First-principles data

YTaON2 (space group Cc)
functional: r2SCAN meta-GGA
density: 8.24 g/cm³
energy above competing phases: 34 meV/atom
cohesive energy: 7.11 eV/atom

P-doped ZnTe (10^17.65 cm⁻³) grown at 750 °C with an anion share of 0.6
functional: HSE (33% exact exchange) defect energies in mass action
remark: an upper limit
log10 of the compensating charge per cm³: 12

H–Si–S–Si–OCH3 dimers at +2% strain
functional: VASP (PBE, half hole)
O 1s shift: -0.38 eV
Si 2p shift of the left atom: 0.52 eV

Lu2Se3 (space group Fddd), interstitial H
functional: r²SCAN+rVV10, against HSE06's band edges
defect's deepest level, from the nearer band edge: 0.64 eV
defect's donor level, below the conduction-band bottom: 0.64 eV
interstitial hydrogen's acceptor level above the valence-band top: 1.33 eV

GeLuOs (space group Pnma, orthorhombic)
functional: r2SCAN meta-GGA
volume: 17.9 Å³/atom

silicon containing 10^20 boron atoms per cm³ and grown at 1200 °C
functional: our DFT code (r²SCAN)
log10 of the holes per cm³: 20.00
acceptor level: 0.0274 eV
log10 of the solubility per cm³: 20.15
supersaturation: -0.0717 eV

Mg2Sc (space group I4/mmm, tetragonal)
functional: r2SCAN meta-GGA
magnetic moment: 0.00 μB/atom

CeO4Ra2 (space group Pbam, orthorhombic)
functional: r2SCAN meta-GGA
density: 7.89 g/cm³
energy above competing phases: 23 meV/atom
cohesive energy: 5.72 eV/atom

Cs2AgRhF6 (space group Fm-3m)
functional: r2SCAN meta-GGA
calculated band gap: 1.94 eV

MnPd2Sn (space group Fm-3m, cubic)
functional: r2SCAN meta-GGA
formation energy: -0.53 eV/atom

Ge2O7Sc2 (space group Fd-3m, cubic)
functional: HSE06 hybrid DFT
calculated band gap: 5.60 eV

(100)-oriented Cl2S2Sn surface (space group P21/c, monoclinic)
functional: HSE06, with the vacuum from r²SCAN+rVV10
ionisation energy by HSE06 at the most stable face: 7.67 eV
electron affinity by HSE06: 5.18 eV

Li2S3Sn (space group C2/m, monoclinic)
functional: r²SCAN+rVV10
volume: 18.0 Å³/atom
lab value: Li2S3Sn (C2/c): volume = 18.06 Å³/atom (296 K, diffraction)

L21 Fe2SiTi
functional: r2SCAN meta-GGA
shear modulus: 171 GPa
Young's modulus: 419 GPa

AsRh3Te3 (space group Cm, monoclinic), no spin
functional: r2SCAN meta-GGA
density: 8.66 g/cm³
cohesive energy: 4.12 eV/atom
states at Fermi level: 0.477 per eV per atom

H2N–Si(O)–Si–OH surface dimer under +0.5% strain
functional: GGA-PBE
strain and crowding energy: 0.78 eV per dimer

K2NiF4-type F4Rb2Zn
functional: r2SCAN meta-GGA
volume: 16.7 Å³/atom

As2P12SnZn (space group Pnma, orthorhombic)
functional: r2SCAN meta-GGA
volume: 21.7 Å³/atom

ZrO2: monoclinic ZrO2 with 1 C and 2 Y added, and 2 Zr removed, structure 1b822a
functional: r2SCAN meta-GGA
energy from the start: -0.66 eV

Ruddlesden-Popper Al2O7Sm2Sr
functional: r2SCAN meta-GGA
depth of the self-trapped hole's level: 1.69 eV
hole self-trapping energy: 0.55 eV

AuPtZr (space group Cmcm, orthorhombic)
functional: r2SCAN meta-GGA
magnetic moment: 0.00 μB/atom

defect chalcopyrite Al2HgTe4
functional: HSE06+D3
calculated band gap: 1.83 eV

(10-11)-oriented AgAlS2 surface (space group P3m1, trigonal)
functional: r²SCAN+rVV10
remark: perhaps lowered by a distortion
surface energy: 0.59 J/m2

CaCrSi4O10 (space group P4/ncc)
functional: r²SCAN+U
volume: 12.9 Å³/atom
lab value: volume = 12.86 Å³/atom (diffraction)